When a sheet of GaTe (two layers, turned 180°, Te over Te) is calculated with HSE06@PBE, the calculated VBM–CBM gap is 1.70 eV.
Experiment gives Li2AgSb (F-43m) a volume of 17.83 Å³/atom (diffraction). When Li2AgSb (F-43m) is calculated with PET-OMat-S (machine-learned potential), the V/N is 18.5 A^3/atom.
We ran HSE06@PBE on a sheet of InGaSeTe (two layers, parallel, Se over a hollow) and found that its calculated minimum direct band gap is 0.766 eV.
We ran BLYP on YAlO3 (R-3c) and found that its conduction-band effective mass is 1.17 mₑ.
When Zn3Cd3S2Se2Te2 (Pm) (1 + 1 superlattice) is calculated with Stillinger-Weber (force field), the K0 is 64 GPa.
We ran PBE on Ru2NiPtGeSi3 (Pm) (2 + 2 superlattice) and found that its electronic density of states near the Fermi level (within about 0.4 eV) is 0.295 states/eV per atom.
When a 2D sheet of GeBi2Te4 is calculated with LDA, the IP is 5.41 eV.
When a 2D sheet of SnS2 (two layers, parallel, S over a deeper S) is calculated with PBE+D3(BJ), the CBM depth below vacuum is 5.23 eV.
We ran AM05 on ordered Zr0.5Ti0.5Ge (Pmn2_1) and found that its electronic density of states near the Fermi level (within about 0.4 eV) is 0.406 states/eV per atom.
When a 2D sheet of GeBi2SeTe3 (two layers, parallel, Se over Bi) is calculated with r²SCAN+rVV10 (remark: doubtful: it includes the strain energy of another functional's geometry), the bilayer binding energy is 0.247 J/m^2.
We ran LDA on TiAu (P-6m2) (1 + 1 superlattice) and found that its magnetization M is 0.19 μB/atom.
We ran PBEsol on CsRbCu2S4 (C2/m) (2 + 2 superlattice) and found that its conduction-band effective mass is 0.85 mₑ.
We ran PET-MAD-S 1.6+D3(BJ) (machine-learned potential) on a 2D sheet of ordered In0.5Ga0.5Se (two layers, parallel, Se over Se) and found that its bilayer binding energy is 0.168 J/m^2.
When AlGaPSb (Pm) (1 + 1 superlattice) is calculated with PET-OMat-S (machine-learned potential), the shear modulus (VRH average) is 32.34 GPa, the Hill-averaged Young's modulus is 81.52 GPa, the polycrystalline Poisson's ratio ν (Hill average) is 0.260, the calculated Vickers hardness (empirical relation) is 4.883 GPa, the longitudinal wave velocity of the polycrystalline aggregate is 4.939 km/s and the transverse sound velocity vt of the polycrystalline aggregate is 2.811 km/s.
When Rb2Li2SeS (P21/m) (4 + 4 superlattice) is calculated with r2SCAN, the calculated VBM–CBM gap is 3.11 eV.
When a sheet of InGaSSe (two layers, parallel, Se over In) is calculated with HSE06+D3(BJ), the calculated minimum direct band gap is 2.168 eV.
We ran PET-OMAD-S+D3(BJ) (machine-learned potential) on Ga2ScAlAs4 (Pm) (1 + 1 superlattice) and found that its V/N is 23.4 A^3/atom.
When a 2D sheet of MoSe2 (two layers, turned 180°, Se over Mo) is calculated with HSE06@PBE, the calculated minimum direct band gap is 2.115 eV.
We ran PBE on ordered Cd0.5Hg0.5O (P4/mmm) (3 + 3 superlattice) (remark: doubtful) and found that its electronic density of states near the Fermi level (within about 0.4 eV) is 0.115 states/eV per atom.
We ran GFN1-xTB (tight binding) on CuAu-ordered GaP0.5As0.5 and found that its shear modulus (VRH average) is 32.64 GPa, its Hill-averaged Young's modulus is 83.49 GPa, its C11 is 112.3 GPa, its C12 is 29.84 GPa, its C13 is 46.94 GPa and its C33 is 94.21 GPa.
We ran PBE on CsRbBr2 (P4/mmm) (1 + 1 superlattice) and found that its V/N is 39.6 A^3/atom.
We ran PBEsol on GaSbAl2N2As2 (P3m1) (1 + 1 superlattice) and found that its density is 4.732 g/cc, its average nearest-neighbor distance is 2.114 angstrom, its a is 3.822 angstrom, its cell parameter along the c axis is 11.74 angstrom, its average distance d_avg from Ga to the 3 nearest atoms is 2.254 angstrom and its average distance d_avg from Sb to the 3 nearest atoms is 2.246 angstrom.
When ordered CoS0.5Se0.5 (P-6m2) is calculated with r2SCAN, the V/N is 13.4 A^3/atom.
We ran GFN1-xTB (tight binding) on Al2Ga2SbAs3 (P3m1) (2 + 2 superlattice) and found that its V/N is 23.9 A^3/atom.
When NbWSe2S2 (P3m1) (2 + 2 superlattice) is calculated with GFN1-xTB (tight binding), the electronic density of states near the Fermi level (within about 0.4 eV) is 0.522 states/eV per atom and the highest Gamma-point phonon wavenumber of the calculated cell is 408.2 cm^-1.
When V4C2AsP (P-3m1) (2 + 2 superlattice) is calculated with PBEsol, the V/N is 11.2 A^3/atom.
When a 2D sheet of Sb2Se3 (two layers, parallel, Se over a deeper Se) is calculated with PBE0@PBE (remark: doubtful: the step to a band edge, which was taken from another method's bands, may not hold here), the calculated VBM–CBM gap is 0.88 eV.
When ordered Mg0.5Zn0.5Se (Pmc2_1) (1 + 1 superlattice) is calculated with PBE0, the calculated VBM–CBM gap is 3.69 eV.
When ordered Sn0.5Ge0.25Si0.25 (P-4m2) is calculated with SevenNet-0 (machine-learned potential), the V/N is 28.7 A^3/atom.
When CaLaPbSn5 (Pmm2) (1 + 1 superlattice) is calculated with PBE, the electronic density of states near the Fermi level (within about 0.4 eV) is 0.475 states/eV per atom.
In the lab, GaN (P63mc) shows a volume of 11.52 Å³/atom (diffraction). When wurtzite GaN is calculated with PBE, the V/N is 11.8 A^3/atom.
When a 2D sheet of GeSb2Te4 (two layers, turned 180°, Te over Te) is calculated with HSE06 (remark: doubtful: the step to a band edge, which was taken from another method's bands, may not hold here), the workfunction is 4.14 eV.